Band gap: theory against experiment

perovskite SrIrO3 (Pnma)
- measured: 0 eV (a metal, no gap)
- calculated, PBEsol: 0.00 eV
- calculated, LDA: 0.00 eV
- calculated, PBE: 0.00 eV

CsFe2As2 (I4/mmm)
- measured: 0 eV (122-type iron pnictide, metallic, no gap)
- calculated, r²SCAN: 0.26 eV
- calculated, PBEsol: 0.00 eV
- calculated, HSE06: 0.00 eV

YNiGe3 (Cmmm)
- measured: 0 eV (a metal, no gap)
- calculated, PBE: 0.00 eV
- calculated, LDA: 0.00 eV
- calculated, HSE06: 0.00 eV

YMoB4 (Pbam)
- measured: 0.28 eV (resistivity vs temperature)
- calculated, GW (G0W0 from r2SCAN): 0.40 eV
- calculated, r²SCAN: 0.32 eV
- calculated, HSE06: 0.52 eV

CaC2-type LaC2
- measured: 0 eV (a metal, no gap)
- calculated, HSE06: 0.00 eV
- calculated, PBE: 0.00 eV
- calculated, r2SCAN-L: 0.00 eV

Cs2SnCl2I2 (I4/mmm)
- measured: 2.62 eV (optical gap, powder, diffuse reflectance)
- calculated, HSE06: 2.17 eV
- calculated, PBEsol: 1.32 eV
- calculated, LDA: 1.17 eV

tetragonal ZrO2
- measured: 5.8 eV (tetragonal)
- calculated, PBE0: 6.49 eV
- calculated, GW (G0W0 from LDA): 5.75 eV
- calculated, LDA: 3.94 eV

PbO (Pbcm)
- measured: 2.7 eV (orthorhombic, indirect)
- measured: 2.8 eV (massicot (β), approximate value)
- measured: 2.5 eV (orthorhombic beta)
- calculated, PBE: 2.25 eV
- calculated, HSE06: 3.20 eV